compound & symmetry & system & functional & remark & V/N [Å³ per atom] & experimental value \\
\hline
Fe3CoNi8 & Pmmm, No. 47 & - & DFT-PBEsol & - & 11 & - \\
TiZr2TaSe8 & C2/m, No. 12 & - & GFN1-xTB (tight binding) & doubtful: it relaxed to a cell whose proportions differ from the given one's by over 8% & 21 & - \\
PbGa2H2 & P-3m1, No. 164 & - & PET-OMat-S (machine-learned potential) & - & 16 & - \\
Bi2Te2S & R-3m, No. 166 & +1.2% biaxial strain in the (0001) plane & PBE+D3(BJ) & - & 31 & unstrained Bi2Te2S (R-3m): volume = 32.48 Å³/atom (diffraction) \\
3C-SiC & F-43m, No. 216 & - & PBE+D4 & - & 10 & volume = 10.35 Å³/atom (diffraction) \\
ordered Ge0.375Si0.625 & Amm2, No. 38 & -2% biaxial strain in the (100) plane & Tersoff (force field) & - & 20 & - \\
Mg2Zn5O7 & R3m, No. 160 & at 12 GPa & DFT-r2SCAN & - & 11 & - \\
Co2Cu & P-3m1, No. 164 & -1% biaxial strain in the (0001) plane & DFT-PBEsol & - & 11 & - \\
Hf2NbVN4 & C2/m & -1.6% uniaxial strain along [010] & SevenNet-l3i5 (machine-learned potential) & - & 11 & - \\
NiSi & Pmmn & -2.25% uniaxial strain along [100] & PET-OMat-S (machine-learned potential) & - & 12 & unstrained NiSi (Pnma): volume = 12.09 Å³/atom (diffraction) \\
Ba2ZnN2 & I4/mmm, No. 139 & -1% biaxial strain in the (100) plane & DFT-PBEsol & - & 22 & unstrained Ba2ZnN2 (I4/mmm): volume = 22.51 Å³/atom (diffraction) \\
PbSb & P-6m2, No. 187 & - & DFT-PBEsol & - & 28 & - \\